DFT results

compound & space group & system & functional & result & expt. \\
\hline
hcp cobalt metal & - & - & LDA & V/N 10.0 Å^3/atom & volume = 11.08 Å³/atom (diffraction) \\
CdZnSeTe & Pm & -1% biaxial strain in the (001) plane & PET-MAD-S 1.6+D3(BJ) (machine-learned potential) & E$_{strained}$ − E$_{unstrained}$ 1.339 meV atom⁻¹; average in-plane stress (tensile positive) -0.771 GPa & - \\